Simulation summary

BaCaAu2Si2 [Pmm2] / PBEsol / computed band gap 0.00 eV
WSSe [P-3m1], -1.2% uniaxial strain along [1-100] / PBE0 / computed band gap 1.93 eV; vs expt.: WSSe (P3m1): optical gap = 1.89 eV (film, 1 layer, 4 K, reflectance contrast and photoluminescence)
CdGeO2 [P4mm], at a pressure of 1 GPa / HSE06@PBE / computed band gap 1.16 eV
RbNaBi2O4 [C2] / HSE06@PBE / computed band gap 3.15 eV
tungsten disulfide [P6_3/mmc], uniaxial [11-20] strain of +1% / GFN1-xTB (tight binding) / computed band gap 1.78 eV; vs expt.: WS2 (layered van der Waals crystal, P63/mmc): band gap = 1.4 eV (300 K, ionic liquid-gated ambipolar transistor transfer curves)
wurtzite magnesium selenide / HSE06 / computed band gap 3.53 eV; vs expt.: MgSe (zinc blende, F-43m): band gap = 4.05 eV (300 K)
HgMgSe2 [P3m1], at a pressure of 1 GPa / LAK / computed band gap 0.84 eV
PbGe [F-43m], biaxially strained by +2.25% in the (110) plane, cell otherwise fixed / LDA / computed band gap 0.00 eV
rhombohedral BTO [R3m], uniaxial [0001] strain of +1% / GW (G0W0 from LDA) / computed band gap 4.44 eV; vs expt.: BaTiO3 (P4mm): band gap = 3.2 eV (undoped)
zinc-blende aluminum phosphide [F-43m] / PW91 / computed band gap 1.60 eV; vs expt.: band gap = 2.45 eV (300 K)
MgCdSe2 [P3m1] / r2SCAN / computed band gap 1.76 eV
W3MoSe8 [Pmm2], biaxially strained by +3% in the (010) plane, cell otherwise fixed / PBE0@PBE / computed band gap 1.85 eV
Ca2Pb3Sn3 [P-4m2], (001)-plane biaxial strain: +1.5% / PBEsol / computed band gap 0.00 eV
Cu2AlGaO4 [Imm2], biaxially strained by +1% in the (001) plane, cell otherwise fixed / r2SCAN / computed band gap 1.68 eV; vs expt.: unstrained CuAl0.5Ga0.5O2 (alloy, R-3m): band gap = 2.84 eV (optical absorption)
Cd2Zn2Se3Te [Cm], -3% biaxial strain in the (001) plane / HSE06@PBE / computed band gap 0.98 eV
InGaSb2 [P3m1], +1% biaxial strain in the (0001) plane / rSCAN / computed band gap 0.00 eV; vs expt.: unstrained Ga0.5In0.5Sb (alloy, F-43m): band gap = 0.43 eV